DFT results

| formula | space group | case | method | remark | result | experiment |
|---|---|---|---|---|---|---|
| B1 HfN | - | 20 GPa | PBE | - | mean atomic volume 11.0 Å³/atom | HfN (Fm-3m) at ambient pressure: volume = 11.53 Å³/atom (diffraction) |
| α-LiAlO2 | R-3m | +2.4% biaxial strain in the (0001) plane | PBEsol | - | ΔE vs. the undeformed cell 12.94 meV/atom; half-trace of the in-plane stress tensor (compression negative) 10.74 GPa | - |
| WMo2Ni2 | C2/m, no. 12 | under uniaxial strain of -1% in the [100] direction | PET-OMat-S (machine-learned potential) | - | ΔE vs. the undeformed cell 1.323 meV/atom; axial stress under uniaxial loading (tensile positive) -3.066 GPa | - |
| Ta2O5 | Cmmm, no. 65 | under biaxial strain of +1.5% in the (001) plane | PBE | doubtful | electron band mass 0.42 m_e | - |